When BaCuZnAs2 (barium copper zinc arsenide) (space group I-4m2) is calculated with phonons alone in PBEsol, at 300 K, the electron mean free path at 300 K is 4.8 nm. We ran r²SCAN on HoTiB4 (holmium titanium boride) (space group P6/mmm) and found that its maximum phonon frequency ω_max at the Gamma point (no NAC) is 800 cm-1, its lowest optical phonon frequency is 197 cm-1 and its rms vibrational wavenumber is 495 cm-1. We ran r²SCAN on monoclinic TaTe2 (space group C2/m) and found that its rms Fermi velocity is 4.06 10⁵ m/s and its average plasma frequency parallel to the layers calculated with r2SCAN is 2.68 eV. We ran r²SCAN on Sr2NBr (space group R-3m) and found that its E_f is -1.52 eV atom⁻¹. We ran GGA-PBEsol on Li2AuN (lithium gold nitride) (space group F-43m) and found that its volume is 11.2 Å³/atom. When Sr2LaH7 (strontium lanthanum hydride) (space group Immm) is calculated with r2SCAN+rVV10, the volume is 14.1 Å³/atom. We ran r²SCAN on Ti2CN (space group I4_1/amd) and found that its E_f is -1.48 eV atom⁻¹. When Na3YIn2O6 (sodium yttrium indium oxide) (space group C2/m) is calculated with HSE, the calculated band gap E_g is 4.06 eV. We ran r2SCAN+rVV10 on ordered K0.5Na0.5PO3 (space group P1) and found that its E_f is -2.44 eV atom⁻¹. When BiNaTeS (space group R3m) is calculated with vdW-DF3-opt2, the E_f is -0.66 eV atom⁻¹. When K2BaSnTe4 (potassium barium tin telluride) (space group I-42m) is calculated with r2SCAN+rVV10 with independent particles and HSE06's gap, at long wavelengths, the long-wavelength birefringence in the independent-particle approximation is 0.045 and the index of refraction n(λ → ∞) at the independent-particle level is 2.55. When GeCl2 (space group Pnma) is calculated with r2SCAN+rVV10, the ρ is 3.16 g/cm³, the energy relative to competing phases is 36 meV per atom and the E_coh is 3.15 eV atom⁻¹. When ordered Ba0.5Ca0.5 (space group Pm-3m) is calculated with r²SCAN, the magnetic moment per atom is 0.00 μ_B/atom. We ran r²SCAN on CsTlN2O6 (space group P-6m2) and found that its ρ is 4.22 g/cm³, its energy relative to competing phases is 41 meV per atom and its E_coh is 3.73 eV atom⁻¹. In experiments on Pb3P2O8 (C2/c), the volume is 13.90 Å³/atom (298 K, diffraction). We ran r2SCAN+rVV10 on beta-Pb3P2O8 (space group R-3m) and found that its volume is 13.3 Å³/atom. When TaNbSe6 (space group P21/m) is calculated with r2SCAN+rVV10, the degree of current spin polarization (negative when minority-spin dominated) is 0.0 %, the rms Fermi velocity is 2.50 10⁵ m/s, the smallest principal plasma frequency is 0.76 eV, the resistivity scaling figure of merit ρ_0 × λ is 92.2 10⁻¹⁶ Ω m², the ρλ figure of merit along the optimum axis is 50.6 10⁻¹⁶ Ω m² and the product of bulk resistivity and mean free path along the least favourable axis is 174.3 10⁻¹⁶ Ω m². When scheelite-type LuAsO4 is calculated with DD-r2SCANH with spin-orbit coupling, the calculated band gap E_g is 7.21 eV. We ran r2SCAN+rVV10 on LiSrCuI4 (lithium strontium copper iodide) (space group Pnma) and found that its magnetic moment per atom is 0.00 μ_B/atom. When TmOBr (space group P4/nmm) is calculated with vdW-DF-cx (remark: 4f moments left out), the magnetic moment per atom is 0.00 μ_B/atom. When breyite (CaSiO3) (space group P-1) is calculated with r²SCAN, the calculated band gap E_g is 5.55 eV. We ran r2SCAN+rVV10 on Sb2TeI2O15 (space group R3c) and found that its volume is 11.4 Å³/atom. When CuDyOTe (space group P4/nmm) is calculated with r²SCAN (remark: 4f levels left out), the calculated minimum direct band gap is 2.20 eV. We ran r²SCAN on the Ba-Pd-Hg compound BaPdHg (space group P6_3/mmc) and found that its volume is 28.9 Å³/atom. We ran r2SCAN+rVV10 on CdIn2Te4 (space group I4/m) and found that its min ω_opt(Γ) is 46 cm-1 and its maximum phonon frequency ω_max is 192 cm-1. When CeB2C (space group R-3m) is calculated with r²SCAN, the ρ is 6.06 g/cm³, the energy relative to competing phases is -29 meV per atom, the E_coh is 6.59 eV atom⁻¹ and the total DOS at the Fermi energy is 0.54 per eV per atom. We ran HSE on ordered Sn0.25Ge0.75Te (space group R3m) and found that its calculated band gap E_g is 0.22 eV. Experiment gives CaB2O4 (Pbcn) a formation enthalpy of -2030.9 kJ/mol (single crystal, 298 K). When CaB2O4 (space group C2) is calculated with r2SCAN+rVV10, the E_f is -2.94 eV atom⁻¹. We ran r²SCAN on the Sc-Ni-Cd-Pb compound Sc2Ni4CdPb (space group P4/mmm) and found that its ρ is 8.75 g/cm³, its E_coh is 4.10 eV atom⁻¹ and its total DOS at the Fermi energy is 0.596 per eV per atom. When LiReO4 (lithium rhenium oxide) (space group I4_1/a) is calculated with r²SCAN (remark: without LO-TO splitting), the highest Γ-point phonon frequency is 993 cm-1. We ran r2SCAN+rVV10 on CaLa3SnSe3 (calcium lanthanum tin selenide) (space group Pm-3m) and found that its volume is 29.9 Å³/atom. When CsVO5Se (space group P2_1) is calculated with r²SCAN (remark: without LO-TO splitting), the highest Γ-point phonon frequency is 987 cm-1. When TiPN3 (space group C2/c) (temperature: 300, grain: 20) is calculated with Boltzmann equation in r2SCAN, the average lattice thermal conductivity at 300 K from the Boltzmann transport equation with r2SCAN is 19.37 W m-1 K-1 and the phonon thermal conductivity for 20 nm grains at 300 K calculated with r2SCAN is 5.3 W m-1 K-1.